Calculated properties

BiSn4Ga2As (space group Aem2, #39) | PBEsol | N(E) within ~0.4 eV of E_F 0.174 states/eV per atom | total energy with respect to the I-4-ordered phase 8.259 meV atom⁻¹
HgAg2GeSOTe2 (space group P1, #1), +0.5% biaxial strain in the (001) plane | r2SCAN (remark: doubtful: it relaxed to a cell whose proportions differ from the given one's by over 8%) | strain energy E_s 0.091 meV atom⁻¹ | half-trace of the in-plane stress tensor (compression negative) 0.173 GPa
Mg2Ti5 (space group C2/m, #12) | PET-OMat-S (machine-learned potential) | lowest Γ-point phonon frequency excluding acoustic modes (imaginary reported as negative) 120.9 cm-1
cesium silver bismuth bromide double perovskite | PBEsol | orientationally averaged electronic relative permittivity ε_r,∞ 5.473 | polarization-averaged long-wavelength refractive index 2.340 | n_e − n_o 0.000
Rh5Hf (space group Cmmm, #65), +1% biaxial strain in the (001) plane, other dimensions held | PET-OMAD-S (machine-learned potential) | strain energy E_s 4.527 meV atom⁻¹ | half-trace of the in-plane stress tensor (compression negative) 4.943 GPa
scheelite-type lutetium orthovanadate, +0.8% biaxial strain in the (001) plane | HSE06 | calculated band gap E_g 4.28 eV [experimental value: unstrained LuVO4 (I41/amd): band gap 3.79 eV (normal-incidence reflectance maximum)]
Ba2Zn2PSbO (space group Cm) | PBEsol | CBM effective mass 0.23 mₑ
Al5CuNi2 (space group P2, #3), on the lattice of Ni2AgAl5 | PBEsol+DMFT | long-time d-shell moment in the paramagnet (maximum over sites) 0.025 μ_B | largest instantaneous d-electron local moment 0.967 μ_B | quasiparticle mass enhancement 1.110
AgGa3AsPSe2 (space group P2), Pmm2 order | r2SCAN | average volume per atom 23.1 Å³/atom
MnFe4AgSe8 (space group F-43m, #216) | HSE06 (remark: not the ground state) | calculated band gap E_g 0.00 eV
Al3Zn5La2 (space group P-4m2, #115) | HISS+SOC | calculated band gap E_g 0.00 eV
ordered Ba0.5Ca0.5Zr0.5Ti0.5O3 (space group P4mm, #99), on the lattice of BaPbZrTiO6 | HSE06 | calculated E_g^dir 3.556 eV
ZnPb2F6 (space group I4/mmm, #139), on the lattice of Ba2ZnF6 | HSE06 | calculated E_g^dir 5.826 eV | 50th-percentile optical transition energy 9.479 eV
La2N3 (space group P-3m1, #164) | OFR2 | average volume per atom 16.7 Å³/atom
PtCoMnMg (space group F-43m, #216), on the lattice of MgMnRhPt | LDA (VWN) | N(E) within ~0.2 eV of E_F 0.808 states/eV per atom | avg. Fermi velocity v_F 2.354 10⁵ m/s | spin polarization ratio near the Fermi energy -13.72 % | maximum local spin moment 3.309 μ_B
Pb2GeSe4 (space group P2_1/m, #11) | PBEsol | average volume per atom 26.9 Å³/atom